1. tetragonal Al4Ti2Y(100) (No. 139), t_film = 6.8 Å: DFT (r2SCAN) work function 4.44 eV
2. chalcopyrite CuGaS2 (I-42d), Se substituting for Ga, 10% Se: DFT (r2SCAN) lattice constant a 5.332 Å, lattice constant c 10.63 Å, mean distance from the doped site to its 4 nearest neighbours 2.593 Å, change in volume per atom 1.647 %
3. rhombohedral Ti5Zr2HfN8 (No. 160), O at the N position (site 6 of 8), 12.5% O substitution: HISS density of states within about 0.4 eV of the Fermi level 0.299 states/eV per atom
4. monoclinic AlIn3N4 (No. 6), neutral In vacancy (site 6 of 6), 32-site supercell, all Δμ = 0 relative to the elemental phases: DFT (PBEsol) formation energy 6.32 eV
5. tetragonal Ta5Sb4 (No. 87): PET-OMat-S (machine-learned potential) formation energy -0.13 eV/atom
6. tetragonal Al2SrTe4(100) (No. 97), t_film = 4.1 Å: DFT (PBEsol) ionization potential 5.44 eV
7. hexagonal SnZr2(11-20) (No. 194), t_film = 10.0 Å: DFT (PBEsol) work function 4.14 eV
8. monoclinic In6Se3S2 (No. 12), neutral Se vacancy (6-fold site), 33-atom simulation cell: HSE12s density of states within about 0.4 eV of the Fermi level 0.277 states/eV per atom
9. Ag2Se (Pnma), (100) surface, 10.5 Å film: DFT (PBEsol) (remark: doubtful: the cells may differ in a second way, such as a distortion that only some of them made, so their differences needn't come from the stated change) calculated smallest direct gap 0.460 eV [lab value: bulk Ag2Se (P212121): band gap = 0.2 eV (polycrystal)]
10. Ba2CaFeO6 (Fm-3m), (110) surface, 5.8 Å film: DFT-LDA ionization potential 4.51 eV
11. cubic SiC2N4 (No. 224), Ge at the N position, 1 out of 16: DFT-LDA net spin moment of the cell 1 μB, largest spin moment on one atom 0.160 μB
12. dolomite-type MnB2SnO6, Ga at the B position, 1 out of 8: hybrid DFT (HSE06) calculated widest gap near the Fermi level 3.503 eV, calculated gap between filled and empty levels 3.503 eV, net spin moment of the cell 20 μB, largest spin moment on one atom 4.523 μB